Calculated properties

crystal	space group	case	theory	remark	result	measured
ZrS₂	Pca2₁	-	PBEsol	-	calculated E_g 0.81 eV	ZrS2 (1T, P-3m1): band gap 1.68 eV
Ca₄Bi₂O	I4/mmm	-	PBEsol+D3(BJ)	-	electron effective mass m* 0.17 m0	-
AuPb4	Ccce	-	PET-MAD-S 1.6 (machine-learned potential)	-	volume 29.6 A^3/atom	-
BP	R-3m	(11-20) facet, 9.7-Å-thick slab	PBE	-	calculated lowest direct band-gap energy E_dir 0.737 eV	BP (F-43m): smallest direct gap 4.25 eV (film, photo- and electroreflectance)
Pt2SSe2Te	Pm	N substituting for Se (site 1 of 2), 1 in 8	PBE+D3(BJ)	-	unit cell dimension a 4.956 Å; unit-cell parameter b 3.752 Å; c-axis length 6.480 Å; mean distance between the dopant and its 3 nearest neighbours 2.183 Å; relative change in volume per atom -1.820 %	-
ordered Hf₀.₅Zr₀.₅O₂	I4₁/a	(1 1 0) facet, 5.4-Å-thick slab	HSE06@PBE	-	calculated E_g 4.77 eV	-
AlFe3Co2Ni2	I4mm	-	PBE	doubtful: it includes the strain energy of another functional's geometry	mixing energy relative to Fe₂CoNi and Al₂CoNi in the P4/mmm structure -8.354 meV per atom	-
Sc₂O₂Se	I4/mmm	neutral vacancy on the Sc sublattice, 45 atoms per supercell	r2SCAN	doubtful	net spin magnetisation per cell 0.310 Bohr magnetons; highest spin magnetic moment among all atomic sites 0.062 Bohr magnetons	-
InBAs₂	R3m	-	revPBE+D3(BJ)	-	calculated E_g 0.00 eV	-
InSbSeTe₂	-	two-dimensional crystal	PBEsol+D3	-	ionization energy 5.29 eV	-
Sc₂Te₃	R-3m	two-dimensional crystal, 2 layers thick	HSE06	-	calculated lowest direct band-gap energy E_dir 1.847 eV	-
IrMoO₅	Amm2	(0 1 0) facet, 5.9-Å-thick slab	revPBE	-	DOS within ~0.2 eV of E_F 0.402 states/eV per atom	-
Cu₂SnBi	P-6m2	(11-20) facet, 8.5-Å-thick slab	PBE+D3	-	work function Φ 4.37 eV	-
CoCu	R-3m	-	AM05	doubtful: it includes the strain energy of another functional's geometry	formation energy per atom 0.15 eV per atom	-
MnSb2F12	P-1	-	HSE06	-	calculated E_g 4.37 eV	-
SnSi₂O₆	C2/c	neutral vacancy on the Si sublattice, 36 atoms per supercell	LAK	-	net spin magnetisation per cell 4 Bohr magnetons; highest spin magnetic moment among all atomic sites 1.112 Bohr magnetons	-
ScMgAlO₄	Imma	-	B3LYP	-	calculated E_g 6.47 eV	-
zincblende InN	-	(1 1 0) facet, 5.3-Å-thick slab	PBE+D4	-	electron affinity χ 4.57 eV	InN (P63mc): electron affinity 5.8 eV (approximate value)
Y2Si3N4O3	P-421m	(100) surface, 7.6 Å film	PBE	-	calculated lowest direct band-gap energy E_dir 1.461 eV	-
ordered Al₁.₅Ga₀.₅NP	P3m1	-	r²SCAN+D3(BJ)-ATM	-	volume 15.1 A^3/atom	-
Ti2CoAl3	Pmm2	-	PET-OMat-S (machine-learned potential)	-	formation energy per atom -0.39 eV per atom	-
spinel ZnGa₂O₄	Fd-3m	-	PBEsol	-	volume 10.4 A^3/atom	-
SnSi3CGe3	Cm	(010) surface, 9.5 Å film	PBEsol	-	work function Φ 4.60 eV	-
WMo₆	C2/m	-	PET-OMAD-S (machine-learned potential)	-	bulk elastic modulus 265 GPa	-
rocksalt LaSb	-	(1 1 0) facet, 6.8-Å-thick slab	MACE-MPA-0 (machine-learned potential)	-	surface energy 0.94 J m-2	-
CaZrO3	P3m1	(11-20) surface, 7.1 Å film	LAK	-	ionization energy 4.78 eV	-
PdAuSn₈	C222	(0 1 0) facet, 17.7-Å-thick slab	RPBE	doubtful: it includes the strain energy of another functional's geometry	surface energy 0.26 J m-2	-
Hg4Te3S	P-43m	-	r2SCAN	-	highest zone-center phonon frequency of the computed cell 210.9 cm^-1; mixing energy relative to HgTe and HgS in the F-43m structure 23.27 meV per atom	-
ordered Mg₀.₅Zn₀.₅O	R-3m	neutral vacancy on the Mg sublattice, biaxially strained by +2.4% in the (0001) plane ({111} in cubic notation), cell of 28 atoms, elemental reference states	PBEsol	-	formation enthalpy 7.24 eV	-
ordered Si₁.₅Ge₀.₅N₂O	P1	-	PBEsol	-	calculated E_g 4.20 eV	-
CaAgP	P-62m	(10-10) facet, 12.0-Å-thick slab	PET-MAD-S 1.6+D3(BJ) (machine-learned potential)	-	surface energy 1.35 J m-2	-
LiGaTe2	P-4m2	-	PBEsol	-	unit cell dimension a 4.236 Å; c-axis length 6.480 Å; D_calc 4.738 g/cm^3; average nearest-neighbor distance 2.653 Å; mean Te–neighbor distance (4 nearest neighbors) 2.667 Å	-